DFT results

crystal  symmetry  case  theory  remark  result  experimental value
MgMn₂F₆(0001)  R3̄, rhombohedral  5.1 Å slab  DFT-PBEsol  -  total magnetic moment per atom 1.1 μ_B/atom  -
TaMoN(010)  Cm, monoclinic  4.4 Å slab  PBEsol+DMFT  -  largest persistent d-electron local moment in the paramagnet 0.136 μB; highest instantaneous on-site magnetic moment of the d electrons 1.782 μB; quasiparticle mass enhancement factor m*/m_b 1.083  -
LaZn₃Si(100)  I4mm, tetragonal  4.2 Å slab  DFT-HSE06  -  DOS near E_F (about ±0.2 eV) 0.441 states/eV per atom  -
CrTiCN  P1̄, triclinic  neutral antisite carbon on the nitrogen sublattice (CN), 32-atom supercell  r2SCAN-L  doubtful: the result may owe much to the strain of another method's geometry  DOS near E_F (about ±0.4 eV) 0.335 states/eV per atom; spin polarization near E_F 1.20 %; M_tot per cell 0.914 μB  -
hafnium(III) nitride (HfN)  P6₃/mmc, hexagonal  (101̄0) face, 10.8 Å slab  HISS  -  DOS near E_F (about ±0.2 eV) 0.299 states/eV per atom  -
YbPb₃  Pm3̄m, cubic  -  DFT-PBEsol  -  average volume per atom 28 Å^3/atom  volume 28.82 Å³/atom (diffraction)
neodymium oxysulphide (Nd₂O₂S)  P3̄m1, trigonal  (101̄1) face, 6.0 Å slab  DFT-r2SCAN  doubtful: the cell isn't fully relaxed  E_vac − E_CBM 1.3 eV  -
TaNb₄Si₃  C2/c, monoclinic  neutral niobium vacancy (VNb), 32-atom supercell  vdW-DF-cx  -  DOS near E_F (about ±0.4 eV) 0.596 states/eV per atom  -
Co₄PtNi₈(100)  C2/m, monoclinic  11.7 Å slab  DFT-r2SCAN  -  DOS near E_F (about ±0.2 eV) 0.927 states/eV per atom; spin polarization near E_F -69.57 %; largest local spin magnetic moment μ_spin 2.151 μB  -
FeCoSi  Pnma  (010) surface, 3.7 Å film  vdW-DF2  -  DOS near E_F (about ±0.2 eV) 1.084 states/eV per atom; spin polarization near E_F -42.29 %; largest local spin magnetic moment μ_spin 2.178 μB  -
tetragonal tungstia  P4/ncc, tetragonal  -  DFT (LDA)  -  calculated largest energy gap near the Fermi level 1.070 eV; calculated E_LUMO − E_HOMO 1.070 eV  WO3 (phase not stated): band gap 2.7 eV (indirect, approximate)
Zr₂V₂MoIr  Cmcm, orthorhombic  -  PET-OMAD-S (machine-learned potential)  -  shear modulus (VRH average) 47.56 GPa; Hill-averaged Young's modulus 130.5 GPa; highest zone-center phonon frequency of the computed cell 320.2 cm^-1; formation energy referenced to the P63/mmc phases of Zr₂V₃Ir and Zr₂Mo₃Ir -26.01 meV atom⁻¹; Voigt-Reuss-Hill Poisson ratio ν_VRH 0.372; longitudinal wave velocity of the polycrystalline aggregate 4.918 km s⁻¹  -
Zr9Mo4O3  P63/mmc  N substituting for O, 1 in 6  DFT-HSE06  -  DOS near E_F (about ±0.4 eV) 0.469 states/eV per atom  -
α-RbN3  I4/mcm  Ba substituting for Rb, 1 in 8  DFT-r2SCAN  doubtful  M_tot per cell 0.334 μB; largest local spin magnetic moment μ_spin 0.015 μB  -
La₄InGa₃(112̄0)  R3̄m, rhombohedral  8.0 Å slab  DFT-r2SCAN  doubtful: the cell's symmetry or starting geometry may have kept it from a lower structure  work function Φ 3.2 eV  -
PbSnSe2  -  neutral Pb-on-Se antisite (next to 3 Pb) in a sheet, 36-atom cell  rVV10  doubtful  work function Φ 5.5 eV  -
Na₃Sn₂F₆Cl  R3̄c, rhombohedral  tin-site lead (PbSn), 1/4 substitution  DD-r2SCANH  -  calculated largest energy gap near the Fermi level 5.498 eV; calculated E_LUMO − E_HOMO 5.498 eV  undoped Na3Sn2F6Cl (R-3c): optical gap 3.88 eV (UV-vis-NIR diffuse reflectance edge)
Fe₅Co(112̄0)  P3̄m1, trigonal  7.9 Å slab  DFT-r2SCAN  -  surface energy σ 2.6 J/m2  -
BeHg3Te4  P-43m  -  DFT-r2SCAN  -  lattice parameter a 6.339 angstrom  -
Nb₂RhAl₃  P6₃/mmc, hexagonal  -  DFT-PBEsol  doubtful: the average over energy may be far from the value at the Fermi level itself, and can even change the other way  DOS near E_F (about ±0.4 eV) 0.568 states/eV per atom  -
AuCu₆Ga  P6̄m2, hexagonal  neutral copper vacancy (VCu) (site 2 of 2), 24-atom supercell  SCAN  -  DOS near E_F (about ±0.4 eV) 0.278 states/eV per atom  -
Pb₃Sn₂Se₂Te₃(100)  C2/m, monoclinic  12.8 Å slab  DFT-HSE06  -  calculated lowest direct band-gap energy E_dir 0.773 eV  -
B19 TiPd  Pmma  (100) surface, 11.3 Å film  DFT-PBEsol  -  work function Φ 4.3 eV  -
MnFe8  I4/mmm  -  DFT-HSE06  doubtful: it includes the strain energy of another functional's geometry  E_form 0.3 eV per atom  -
MnCo₃(112̄0)  P6̄m2, hexagonal  7.3 Å slab  DFT-r2SCAN  -  calculated electronic band gap 0.0 eV  -
Be6Hg2Mg3ZnTe12  Cm  -  DFT-HSE06  -  E_form -0.5 eV per atom  -
Na₁₀SrSn₁₂  I4̄3m, cubic  neutral sodium vacancy (VNa) (16-fold site), 46-atom cell, μ_i = μ_i(pure element)  DFT-r2SCAN  -  formation energy E_f 1.8 eV  -
Sr2GaAl7  P-4m2  neutral Al vacancy (site 4 of 5), 40-atom cell, from the pure elements  r2SCAN+SOC  doubtful  formation energy E_f 1.2 eV  -
Pt₃Cu  P4/mmm, tetragonal  -  DFT-r2SCAN  -  average volume per atom 14 Å^3/atom  -
Hf3Zr2S9Se  P3m1  neutral Se interstitial, 45-atom cell  r2SCAN0  -  calculated largest energy gap near the Fermi level 1.811 eV; calculated E_LUMO − E_HOMO 1.811 eV  -
Pd7GaAs2  I4/mmm  (100) surface, 3.9 Å film  DFT-r2SCAN  -  DOS near E_F (about ±0.2 eV) 0.543 states/eV per atom  -
HfTi₅Rh₈In₂  P2/m, monoclinic  -  PET-OMAD-S (machine-learned potential)  -  shear modulus (VRH average) 59.17 GPa; Hill-averaged Young's modulus 160.3 GPa; highest zone-center phonon frequency of the computed cell 266.6 cm^-1; Voigt-Reuss-Hill Poisson ratio ν_VRH 0.355; longitudinal wave velocity of the polycrystalline aggregate 5.109 km s⁻¹; S-wave velocity of the polycrystalline material 2.425 km s⁻¹  -